r2SCAN meta-GGA predicts that barium metaniobate (P-31m, no. 162) has a harmonic mean of the directional hole effective masses of 1.138 m_0, a Hill-averaged shear modulus GH of 35.49 GPa, a polycrystalline Young's modulus (Hill) of 94.52 GPa, a c11 of 215.6 GPa, a c12 of 122.6 GPa and a c13 of 48.88 GPa.

PET-OMat-S (machine-learned potential) predicts that the Ni2FeMn(110) surface (Pmmm, no. 47) (film 4.2 angstroms in thickness) has a surface formation energy of 1.84 J/m2.

DFT (PBE) gives the nickel monoaluminide(10-10) surface (R-3m, no. 166) (film 3.9 angstroms in thickness) an electron work function of 4.56 eV. Measurements on NiAl (CsCl structure (B2), Pm-3m) find a work function of 4.81 eV ((110) face, photoemission low-energy cutoff).

PET-OMat-S (machine-learned potential) predicts that PbGe (F-43m, no. 216) has a volume per atom of 33.5 A^3/atom.

DFT (PBE) predicts that SrPtIn2 (Cmcm) has an E_f of -0.67 eV atom⁻¹.

DFT (PBE) predicts that neutral V_O (site 4 of 6) in Ti2ZrPb3O9 (P4mm, no. 99) (calculated in a cell of 30 atoms) has an average outward displacement of the defect's nearest neighbors of 0.086 Å and a maximum host-atom displacement of 0.086 Å.

HSE06 hybrid DFT gives the (11-20) surface of hexagonal-diamond Ge (P63/mmc) (12.0 Å film, hydrogen-capped) a valence band maximum below the vacuum level of 4.73 eV.

r²SCAN+D3(BJ) gives a sheet of Sn5ZnO6 (Pm) (2 layers) an electron effective mass m* of 0.63 m_0.

DFT-LDA gives Bi2S3 (R-3m) a computed minimum vertical band gap of 0.596 eV. In the lab, Bi2S3 (Pnma) shows a smallest direct gap of 1.7 eV (electrodeposited film).

GLLB-SC gives a two-dimensional (2D) nanosheet of hafnium nitride chloride (Pmmn, no. 59) (2L) a computed bandgap of 3.81 eV. When bulk HfNCl (β, R-3m) is measured, the band gap is 3.5 eV (indirect, approximate).

DFT (PBEsol) predicts that neutral Bi_Sb in BiLi4Ag2Sb (P4/nmm, no. 129) (calculated in a cell of 32 atoms) has an average outward displacement of the defect's nearest neighbors of 0.040 Å and a maximum host-atom displacement of 0.076 Å.

DFT (PBE) gives a neutral In-on-Ga antisite (site 1 of 2) in In2Ga3Sb5 (C2) (30-atom cell, from the pure elements) a formation energy of 0.14 eV.

PET-OMat-S (machine-learned potential) predicts that NbTaAsP (Imm2, no. 44) has a frequency of the lowest Γ-point optical mode (negative values denote imaginary frequencies) of 151.6 cm⁻¹.

AM05 gives magnesium selenate (Cmcm, no. 63) a computed largest spacing between adjacent energy levels near the Fermi level of 2.774 eV and a computed electronic gap between occupied and empty levels of 2.774 eV.

DFT (PBE) gives a neutral Rh vacancy (site 2 of 2) in Rh3IrO8 (C2/m) (24-atom cell) an average outward displacement of the defect's nearest neighbors of 0.145 Å and a maximum host-atom displacement of 0.191 Å.

DFT (PBEsol) gives neutral V_Pt in L12 ZnPt3 (supercell of 32 atoms, under platinum-rich conditions) a formation energy of 1.72 eV.

r2SCAN meta-GGA gives CaF2 (Pmc21) an E_f of -4.06 eV atom⁻¹. When CaF2 (Fm-3m) is measured, the formation enthalpy is -1228 kJ/mol (298 K).

DFT (PBE) predicts that the ZnMnTe2(10-10) surface (P-3m1, no. 164) (film 7.1 angstroms in thickness) has an electron work function of 4.79 eV.

PBEsol+D3(BJ) predicts that a two-dimensional (2D) nanosheet of thallium(I) oxide (R-3m, no. 166) (2L) has a CBM depth below vacuum of 3.73 eV.

PBE+D3(BJ) predicts that a two-dimensional (2D) nanosheet of ordered W0.5Mo0.5Se2 (Pmma, no. 51) (2L) has a valence band maximum below the vacuum level of 4.99 eV.

HSE06@PBE gives neutral Ge_Si in ZrSi4GeN8 (I-4, no. 82) (calculated in a cell of 28 atoms) a computed largest spacing between adjacent energy levels near the Fermi level of 3.783 eV and a computed electronic gap between occupied and empty levels of 3.783 eV.

DFT (PBE) gives Nb2Li16N8O (R-3, no. 148) an E_f of -0.93 eV atom⁻¹.

DFT (PBEsol) gives the (010) surface of orthorhombic PtSi (Pnma) (3.6 Å film) a DOS near EF (about ±0.2 eV) of 0.627 states/eV per atom.

DFT-LDA gives the (11-20) surface of InGaAsSb (R3m) (8.8 Å film) a CBM depth below vacuum of 4.10 eV.

vdW-DF-cx gives the PbMgO2(100) surface (P4/nmm, no. 129) (film 9.6 angstroms in thickness) a computed minimum vertical band gap of 1.417 eV.

DFT (PBE) gives Si_P in a sheet of Ge2PBr (+2% in-plane biaxial strain, 1 in 8 substituted) (remark: doubtful) an electron work function of 5.67 eV.

DFT (PBE) predicts that ordered Hf0.5Zr0.5O2 (P21/m, no. 11) (remark: doubtful: it includes the strain energy of another functional's geometry) has an E_f of -3.48 eV atom⁻¹.

DFT (PBE) gives CuAu-ordered GaSb0.5As0.5 a mass density of 5.204 g cm⁻³, an average distance from each atom to its closest neighbor of 2.564 Å, a mean bond length at the Sb site for 4-fold coordination of 2.652 Å and a mean bond length at the As site for 4-fold coordination of 2.535 Å.

DFT (PBEsol) predicts that Zr substituting for Ta (site 1 of 2) in Ta3Mo2C5 (C2/m) (1 in 9) has an a-axis length of 10.37 Å, a unit cell dimension b of 3.121 Å, a lattice constant c of 7.703 Å, an average distance from the impurity site to the 6 nearest atoms of 2.257 Å and a relative change in volume per atom of 0.936 %.

DFT (PBE) gives F_O (next to 1 Hf) in TiHfPb2O6 (Pmm2, no. 25) (x_F = 16.7%) an a-axis length of 4.078 Å, a unit cell dimension b of 8.224 Å, a lattice constant c of 4.206 Å, an average nearest-neighbor distance at the doped site of 2.062 Å and a relative change in volume per atom of 0.735 %.

DFT-LDA gives the RhIr3(100) surface (I4/mmm, no. 139) (film 3.8 angstroms in thickness) (remark: doubtful: it includes the strain energy of another functional's geometry) a surface formation energy of 3.34 J/m2.

DFT (PBEsol) gives Cr6HgGe (Pm-3) an a-axis length of 4.640 Å, a mass density of 9.728 g cm⁻³, an average distance from each atom to its closest neighbor of 2.211 Å and a mean bond length at the Hg site for 12-fold coordination of 2.649 Å.